First-principles data

Within TASK, Sn2WMoTe8 [#156] is found to have a reflectance at 589 nm of 37.02 %, a refractive index at 589 nm of 2.978, an extinction coefficient at 589 nm of 1.757, a refractive index at 193 nm of 1.218 and an extinction coefficient at 193 nm of 1.980.
Mg2Hg3ZnS6 [#156] was studied in mBJ, where its hole mass (harmonic mean over directions) equals 0.568 m_e.
Within MS1, La2AsBi [P4/mmm] (on the lattice of Y2AsBi) is found to have a density of states within about 0.2 eV of the Fermi level of 0.114 states/eV per atom.
Sm2CrMoO8 [#119] was studied in HISS, where its magnetic moment equals 1.00 μB/atom.
Pt5NiGe3 [#38] (at 6 GPa) was studied in PBEsol+DMFT, where its largest lasting moment of a d shell in the paramagnet equals 0.039 μB, its largest instantaneous moment of a d shell equals 0.956 μB and its mass enhancement of the quasiparticles equals 1.073.
Au4Ni3 [Cm] was studied in v2-sregTM, where its magnetic moment equals 0.20 μB/atom.
Within r²SCAN, W3Pb [#223] (cell parameters taken from W3Ge) is found to have a density of states within about 0.2 eV of the Fermi level of 0.485 states/eV per atom, a shear modulus (Hill average) of 147.0 GPa, a Young's modulus (Hill average) of 393.9 GPa, an elastic constant C11 of 706.3 GPa, an elastic constant C12 of 260.5 GPa and an elastic constant C44 of 110.6 GPa.
NiAs-type TiTe [P63/mmc] was studied in HSE06, where its volume equals 20.6 Å³/atom. In the lab, it shows a volume of 20.34 Å³/atom (diffraction).